Within r2SCAN+D3(BJ), VTiS₄ (space group P2/m) (keeping the HfVS₄ lattice) is found to have a net magnetization of 0.17 Bohr magnetons per atom. Fe2CoPtNi2 (space group P4mm) (-2.4% biaxial strain in the (110) plane, other dimensions held) was studied in r2SCAN, where its net magnetization equals 1.56 Bohr magnetons per atom. FeMn₂Si (space group F4̄3m) was studied in HSE06 (remark: not the ground state), where its net magnetization equals 2.71 Bohr magnetons per atom. NiMnBaAs₂ (space group F222) was studied in r2SCAN (remark: doubtful), where its net magnetization equals 0.60 Bohr magnetons per atom. Within r2SCAN, CoAgP (space group F4̄3m) (keeping the RhCoP lattice) is found to have a net magnetization of 0.42 Bohr magnetons per atom. Within PBEsol, NiInF₆ (space group R3̄) (uniaxially strained by +3% along [0001], zero transverse strain) is found to have a net magnetization of 0.12 Bohr magnetons per atom. Within MS0, AgGdTe₂ (space group P4̄2₁m) is found to have a net magnetization of 0.00 Bohr magnetons per atom. Within PBEsol, Fe3Ge (space group Pm-3m) (-0.8% biaxial strain in the (001) plane) is found to have a net magnetization of 1.55 Bohr magnetons per atom. In experiments on unstrained Fe3Ge (cubic, Pm-3m), the saturation moment per atom is 1.65 μB. Within PBEsol, PdMn₂Ge (space group P4/mmm) is found to have a net magnetization of 1.36 Bohr magnetons per atom. MnGaGe (space group P4/nmm) (+2.25% shear strain between [110] and [001]) was studied in optB88-vdW, where its net magnetization equals 0.61 Bohr magnetons per atom. In the lab, unstrained MnGaGe (P4/nmm) shows a saturation moment per atom of 0.5533 μB (4.2 K, saturation magnetization). Pb₂FeMnLa (space group I4̄m2) was studied in r2SCAN (remark: not the ground state), where its net magnetization equals 1.37 Bohr magnetons per atom. Within r2SCAN, Co2B (space group I4/mcm) (-0.8% biaxial strain in the (001) plane) is found to have a net magnetization of 0.88 Bohr magnetons per atom. As measured, Co2B (I4/mcm) has a net moment of 0.54 μB/atom (at a low temperature, by magnetometry, on a single crystal). NiSnF6 (space group R-3) (at 5 GPa) was studied in LDA+U, where its net magnetization equals 0.25 Bohr magnetons per atom. Within PBEsol+SOC, CoRhYP₂ (space group I4̄m2) (remark: not the ground state) is found to have a net magnetization of 0.19 Bohr magnetons per atom. Within LDA, Cu₃Ti₂Mg (space group P4/mmm) is found to have a net magnetization of 0.15 Bohr magnetons per atom. Within LAK, AgTi (space group Pmma) is found to have a net magnetization of 0.67 Bohr magnetons per atom.